DFT results

* Ba2ZrTiO6 [Fm-3m], +0.75% uniaxial strain along [111]: hybrid DFT (HSE06) theoretical energy band gap 3.8 eV [observed: unstrained Ba2ZrTiO6 (alloy, Pm-3m): band gap 3.3 eV (diffuse reflectance)]
* NaBiHf2O6 [Imm2]: vdW-DF3-opt1 theoretical energy band gap 2.9 eV
* tetragonal SnZn2SrGe [I4mm, tetragonal], constrained to the SrZn2GaGe lattice: DFT (r2SCAN) theoretical energy band gap 0.0 eV
* monoclinic AlCuSTe [Cc, monoclinic], biaxially strained by +1% in the (001) plane: hybrid DFT (HSE06) theoretical energy band gap 2.4 eV
* monoclinic Sn7C [Pm, monoclinic], +3.6% shear, axes [001] and [010]: DFT-PBEsol theoretical energy band gap 0.0 eV
* monoclinic Sc2SSeTe [P21/m, monoclinic]: SCAN theoretical energy band gap 0.8 eV
* orthorhombic AlCuMo [Fmmm, orthorhombic], constrained to the RuCuAl lattice: DFT-PBEsol theoretical energy band gap 0.0 eV
* rhombohedral lanthanum oxide (La2O3) [R-3c, rhombohedral]: GW (G0W0@r2SCAN) theoretical energy band gap 5.1 eV [observed: La2O3 (P-3m1): band gap 6.0 eV (indirect, approximate)]
* cubic Cr7V [Pm-3, cubic]: HISS theoretical energy band gap 0.0 eV
* rhombohedral GaInN2 [R3m, rhombohedral]: DFT (LDA) (remark: doubtful: the gap is so narrow that the bands may be crossed or inverted) theoretical energy band gap 0.1 eV [observed: In0.5Ga0.5N (alloy, wurtzite, P63mc): band gap 1.75 eV (film, 295 K, optical absorption)]
* La2Cu [P-3m1]: SOGGA theoretical energy band gap 0.0 eV
* zinc-blende ZnS [F-43m]: hybrid DFT (HSE06) theoretical energy band gap 3.4 eV [observed: band gap 3.8 eV (cubic, single crystal)]
* Cs2GeP2 [Ibam], -3.6% biaxial strain in the (100) plane, other dimensions held: r2SCAN+SOC theoretical energy band gap 1.4 eV
* hexagonal SnCuLa3Se7 [P63, hexagonal], biaxially strained by +2.4% in the (0001) plane: hybrid DFT (HSE06) theoretical energy band gap 2.3 eV
* hexagonal AlRu7 [P-6m2, hexagonal]: HSEsol+SOC theoretical energy band gap 0.0 eV
* orthorhombic Al4GaN5 [Imm2, orthorhombic], -0.5% uniaxial deformation along [100]: DFT (LDA) theoretical energy band gap 3.1 eV